| formula | space group | case | experimental value | theory | remark | result |
|---|---|---|---|---|---|---|
| Al3 B1 P4 | P-43m | - | - | DFT (LDA) | doubtful | mean electronic relative permittivity 9.565 |
| zinc-blende CdS | F-43m | +2% uniaxial strain along [001] | unstrained CdS (hawleyite, F-43m): refractive index = 2.5 (at 589 nm); unstrained CdS (zincblende, F-43m): electronic permittivity = 5.27 | DFT-PBEsol | doubtful | mean electronic relative permittivity 6.496; long-wavelength refractive index (mean over directions) 2.549 |
| ordered In0.5Al0.5N | P3m1 | uniaxial strain ε = +3% along [0001] | - | DFT-PBE | doubtful | mean electronic relative permittivity 7.362 |
| MgCd3Se4 | Amm2 | on the lattice of MgCd3S4 | - | DFT-PBE | doubtful | mean electronic relative permittivity 6.490; long-wavelength refractive index (mean over directions) 2.548 |
| Cl2 Zn1 | R-3m | - | Cl2 Zn1 (α, I-42d): refractive index = 1.713 (at 589 nm, higher of two principal indices) | DFT (LDA) | - | mean electronic relative permittivity 3.691; long-wavelength refractive index (mean over directions) 1.921; birefringence (extraordinary less ordinary index) -0.209 |
| perovskite KMgF3 | Pm-3m | +3% uniaxial strain along [110] | unstrained KMgF3 (Pm-3m): refractive index = 1.392 (at 589 nm); unstrained KMgF3 (cubic perovskite, Pm-3m): electronic permittivity = 2.04 | DFT-PBE | - | mean electronic relative permittivity 2.094; long-wavelength refractive index (mean over directions) 1.447 |
| Al2 B1 Ga1 P4 | Pmm2 | - | - | DFT-PBEsol | doubtful | mean electronic relative permittivity 9.968; long-wavelength refractive index (mean over directions) 3.157 |
| ordered Sc0.5In0.5N | P4/mmm | - | - | DFT-PBEsol | doubtful | mean electronic relative permittivity 10.79 |
| O6 Sr2 Ti1 Zr1 | I4/m | uniaxial strain ∥ [001]: +1%, transverse dimensions constant | - | r2SCAN+D3(BJ)-ATM | - | mean electronic relative permittivity 4.850; long-wavelength refractive index (mean over directions) 2.202; birefringence (extraordinary less ordinary index) 0.008 |
| rocksalt LiBr | - | - | electronic permittivity = 3.2 (square of refractive index), refractive index = 1.778 (cubic, single crystal, at 1000 nm, 298 K) | DFT (LDA) | - | mean electronic relative permittivity 3.693; long-wavelength refractive index (mean over directions) 1.922; birefringence (extraordinary less ordinary index) 0.000 |
| Ag1 Br1 | F-43m | - | Ag1 Br1 (Fm-3m): electronic permittivity = 4.6 | DFT-PBE | doubtful | mean electronic relative permittivity 4.415 |
| K2 Te1 | Fm-3m | - | - | PBE+D3 | - | mean electronic relative permittivity 3.478; long-wavelength refractive index (mean over directions) 1.865; birefringence (extraordinary less ordinary index) 0.000 |
| ZnTe | F-43m | +2% biaxial strain in the (111) plane, other dimensions held | unstrained ZnTe (zincblende, F-43m): electronic permittivity = 7.3 | DFT-PBE | doubtful | mean electronic relative permittivity 9.435 |
| Ag1 Bi1 Br6 Cs2 | Fm-3m | - | - | DFT-PBEsol | - | mean electronic relative permittivity 5.474; long-wavelength refractive index (mean over directions) 2.340; birefringence (extraordinary less ordinary index) 0.000 |
| In1 N3 Sc2 | P-3m1 | - | - | DFT-PBE | - | mean electronic relative permittivity 9.386 |
| Ga1 N1 | - | - | electronic permittivity = 5.35 (wurtzite, high-frequency), refractive index = 2.5 (298 K) | PBE+D3 | - | mean electronic relative permittivity 5.969; long-wavelength refractive index (mean over directions) 2.443 |
| wurtzite AlAs | P63mc | +3% biaxial strain in the (0001) plane | unstrained AlAs (F-43m): electronic permittivity = 8.16, refractive index = 2.98 (at 870 nm) | DFT-PBE | doubtful | mean electronic relative permittivity 9.856; long-wavelength refractive index (mean over directions) 3.139 |
| Br1 Cl1 Cs1 I1 Pb1 | Pmmm | - | - | DFT-PBEsol | doubtful | mean electronic relative permittivity 4.381; long-wavelength refractive index (mean over directions) 2.093 |
| Cs2 I6 Pd1 | I4/mmm | - | - | DFT-PBE | doubtful | mean electronic relative permittivity 6.801; long-wavelength refractive index (mean over directions) 2.608 |
| Cl1 F3 Sr2 | R3m | - | - | DFT-r2SCAN | - | mean electronic relative permittivity 2.319; long-wavelength refractive index (mean over directions) 1.523; birefringence (extraordinary less ordinary index) -0.007 |
| vacancy-ordered double perovskite Rb2SnCl6 | - | - | refractive index = 1.665 (powder, at 589 nm, grain immersion in white light) | DFT-PBE | - | mean electronic relative permittivity 2.722; long-wavelength refractive index (mean over directions) 1.650; birefringence (extraordinary less ordinary index) 0.000 |
| rutile GeO2 | P42/mnm | -1% biaxial strain in the (001) plane | unstrained GeO2 (P42/mnm): electronic permittivity = 4.1 (in the basal plane); unstrained GeO2 (tetragonal, rutile, P42/mnm): refractive index = 2.05 | DFT-PBE | doubtful | mean electronic relative permittivity 4.518; long-wavelength refractive index (mean over directions) 2.126 |
| cubic perovskite SrTiO3 | - | (001)-plane biaxial strain: +3% | unstrained SrTiO3 (perovskite, Pm-3m): electronic permittivity = 5.2 | DFT-PBE | - | mean electronic relative permittivity 6.298 |
| S4 Si1 Ti1 | P-4m2 | - | - | PBE+D3(BJ) | doubtful | mean electronic relative permittivity 7.003; long-wavelength refractive index (mean over directions) 2.646 |